Calculated properties

We ran DFT (PBE) on Au2InSb (P21/m, No. 11) and found that its V/N is 23.1 Å^3/atom.
When RuIr (P-6m2, No. 187) is calculated with DFT (PBEsol), the V/N is 13.7 Å^3/atom.
We ran SevenNet-0 (machine-learned potential) on Sn3SiGe5C9 (P31m) and found that its V/N is 13.5 Å^3/atom.
When Sc2CS (P3m1, No. 156) is calculated with MACE-MPA-0 (machine-learned potential), the V/N is 19.2 Å^3/atom.
When Y5Ru2 (C2/c, No. 15) is calculated with DFT (PBEsol), the V/N is 24.9 Å^3/atom.
We ran DFT (PBEsol) on CsCl-type CsBr (Pm-3m) and found that its V/N is 38.3 Å^3/atom.
We ran PBEsol+D3 on SnO (tin(II) oxide) (Pmn21, No. 31) (remark: doubtful: it relaxed to a cell whose proportions differ from the given one's by over 8%) and found that its V/N is 17.0 Å^3/atom. As measured, SnO (P4/nmm) has a volume of 17.48 Å³/atom (diffraction).
When GeSb2Te4 (GST-124) (C2/m, No. 12) is calculated with DFT (PBE), the V/N is 30.4 Å^3/atom.
We ran PET-MAD-S 1.6+D3(BJ) (machine-learned potential) on CdPb3O4 (P4mm, No. 99) and found that its V/N is 18.8 Å^3/atom.
When Al5InN6 (C2/m, No. 12) is calculated with vdW-DF-cx, the V/N is 9.2 Å^3/atom.
When PbSnO2 (Pmm2, No. 25) is calculated with rVV10, the V/N is 19.8 Å^3/atom.
We ran vdW-DF-cx on Ga4P3As (Amm2, No. 38) and found that its V/N is 21.5 Å^3/atom.
We ran PET-OMat-S (machine-learned potential) on orthorhombic tridymite (silicon(IV) oxide) (C2221, No. 20) and found that its V/N is 15.6 Å^3/atom. In the lab, it shows a volume of 15.08 Å³/atom (diffraction).
When Ga4AlP5 (Imm2) is calculated with DFT (PBE), the V/N is 20.8 Å^3/atom.
We ran DFT (r2SCAN) on InSc4GaN6 (Cmmm, No. 65) and found that its V/N is 11.3 Å^3/atom.
We ran SevenNet-0 (machine-learned potential) on ZrNi4As2 (P42/mnm) and found that its V/N is 13.5 Å^3/atom.